Calculated properties

Crystal; experiment; Method; Remark; Highest Γ-point phonon frequency [cm^-1]
stishovite (silicon dioxide); highest zone-centre phonon = 966.2 cm⁻¹ (Raman); DFT (r2SCAN); without LO-TO splitting; 958